Computed values

When 3R-silver indium oxide (+4.5% biaxial strain in the (0001) plane, other dimensions held) is calculated with DFT-PBEsol, the mean nearest-neighbour distance is 2.133 Å, the minimum distance from O to its nearest neighbors is 2.100 Å and the largest O–ligand distance in the first coordination shell is 2.232 Å.
We ran GW (G0W0@PBE) on In2PAs (P3m1) and found that its theoretical minimum vertical band gap is 0.583 eV.
We ran DFT-PBEsol on beryllium telluride (BeTe) (F-43m) (+0.5% uniaxial strain along [111]) and found that its length of lattice vector a is 5.613 Å, its density is 5.130 g/cm^3, its mean nearest-neighbour distance is 2.429 Å, its minimum distance from Te to its nearest neighbors is 2.429 Å, its largest Te–ligand distance in the first coordination shell is 2.435 Å and its average lateral strain is -0.086 %. When unstrained BeTe (sphalerite, F-43m) is measured, a = 5.626 Å (298 K). When unstrained BeTe (zincblende, F-43m) is measured, the density is 5.1 g/cm³.
When SiGeO4 (Cmmm) is calculated with DFT-PBE, the me* is 0.34 m_e.
When wurtzite boron monophosphide (P63mc) is calculated with DFT-PBEsol, the B0 is 170 GPa. Measurements on BP (zinc blende, F-43m) find a bulk modulus of 174 GPa (powder, 300 K, XRD in diamond anvil cell).
We ran DFT-r2SCAN on tantalum mononitride (TaN) (P63mc) and found that its formation energy from the elements is -0.90 eV/atom. As measured, TaN (phase not stated) has a formation enthalpy of -58.2 kcal/mol (298 K).
We ran mBJ+SOC on GeSiC2 (P-4m2) (-0.5% uniaxial strain along [001]) and found that its me* is 0.33 m_e.
When AlB2-type zirconium boride (P6/mmm) (-0.8% biaxial strain in the (11-20) plane) is calculated with DFT-PBEsol, the length of lattice vector a is 3.138 Å, the unit-cell parameter c is 3.478 Å, the density is 6.283 g/cm^3, the mean nearest-neighbour distance is 2.040 Å, the minimum distance from B to its nearest neighbors is 1.806 Å and the largest B–ligand distance in the first coordination shell is 1.822 Å. Experimentally, unstrained ZrB2 (AlB2 type, P6/mmm) has a = 3.15, c = 3.53 Å. Experimentally, unstrained ZrB2 (P6/mmm) has a density of 6.09 g/cm³ (X-ray density).
When SnH2 (I4/mmm) is calculated with DFT-PBEsol, the density is 5.535 g/cm^3, the mean nearest-neighbour distance is 2.274 Å, the length of lattice vector a is 3.730 Å, the unit-cell parameter c is 5.206 Å and the average Sn-site bond length (8 nearest neighbors) is 2.274 Å.
When SrZn2As2 (P-3m1) is calculated with DFT-PBEsol, the B0 is 61 GPa.
When Sc3PtAu2 (P-3m1) is calculated with DFT-PBEsol, the near-Fermi-level density of states (DOS, window half-width ≈ 0.4 eV) is 0.735 states/eV per atom, the G_VRH is 41.68 GPa, the E_VRH is 112.8 GPa, the highest zone-center phonon frequency of the computed cell is 221.6 1/cm, the formation energy referenced to the Pm-3m phases of ScAu and ScPt is 2.852 meV/atom and the ν_VRH is 0.353.
We ran DFT-PBE on rhombohedral barium titanium oxide (R3m) (-3% uniaxial strain along [0001]) and found that its theoretical band gap is 2.07 eV. As measured, unstrained BaTiO3 (P4mm) has a band gap of 3.1 eV (single crystal).